Simulation summary

HSE06@PBE predicts that monoclinic ordered Cd₀.₂₅Zn₀.₇₅S₀.₇₅Se₀.₂₅ (space group Pm, #6) has a calculated lowest direct bandgap of 2.708 eV.
rev-vdW-DF2 predicts that monoclinic ordered PbS₀.₂₅Se₀.₅Te₀.₂₅ (space group Pm, #6) has a calculated lowest direct bandgap of 0.432 eV.
Experiment gives Cs2Pb2Br3I3 (alloy, Pnma) a band gap of 2.17 eV (film, 295 K, optical absorption). DFT-PBEsol predicts that Cs2Pb2Br3I3 (space group Cmmm) (+0.75% biaxial strain in the (010) plane) has a calculated lowest direct bandgap of 1.378 eV.
HSE06@PBE predicts that monoclinic TaIrO₄ (space group P2₁/c, #14) (15 GPa) has a calculated lowest direct bandgap of 2.050 eV.
In experiments on Sr2WO5 (Pna21), the band gap is 4.0 eV (powder, UV-vis diffuse reflectance). HSE06@PBE predicts that orthorhombic Sr₂WO₅ (space group Pnma, #62) has a calculated lowest direct bandgap of 4.567 eV.
DFT-PBEsol predicts that MgH2 (space group Pa-3) has a calculated lowest direct bandgap of 3.280 eV.
HSE03 predicts that tetragonal MgScSe₂I (space group I4̄m2, #119) (1.5 GPa) has a calculated lowest direct bandgap of 2.541 eV.
PBE+D3 predicts that Cs2Zn3N2Te (space group P6/mmm) has a calculated lowest direct bandgap of 0.420 eV.
HSE06@PBE predicts that rhombohedral Zr₃Ge₃N₈ (space group R3, #146) has a calculated lowest direct bandgap of 2.388 eV.
HSE06@PBE gives monoclinic Zn₂GeP₂Br₂ (space group C2, #5) a calculated lowest direct bandgap of 1.242 eV.
DFT-PBEsol predicts that orthorhombic HfSiO₄ (space group Pmma, #51) (in the unit cell of GeSiO₄) has a calculated lowest direct bandgap of 4.888 eV.
DFT-PBE gives CaSrTi2O6 (space group Pmm2) (+2.25% uniaxial strain along [100], other dimensions held) a calculated lowest direct bandgap of 2.304 eV.
LAK gives trigonal Cd₅HgS₆ (space group P3m1, #156) a calculated lowest direct bandgap of 1.403 eV.
Experiment gives unstrained W0.5Mo0.5Se2 (alloy, P63/mmc) a smallest direct gap of 1.56 eV (optical absorption at room temperature). GW (G0W0 from PBE) predicts that hexagonal ordered W₀.₅Mo₀.₅Se₂ (space group P6̄m2, #187) ([0001] axis strained by -2.25%, remaining dimensions unchanged) has a calculated lowest direct bandgap of 1.749 eV.
As measured, SnO2 (P42/mnm) has a band gap of 3.54 eV. DFT-PBE predicts that hexagonal SnO₂ (space group P6₂22, #180) has a calculated lowest direct bandgap of 2.095 eV.
HSE06@PBE gives orthorhombic CsPbBr₂I (space group Amm2, #38) a calculated lowest direct bandgap of 1.867 eV.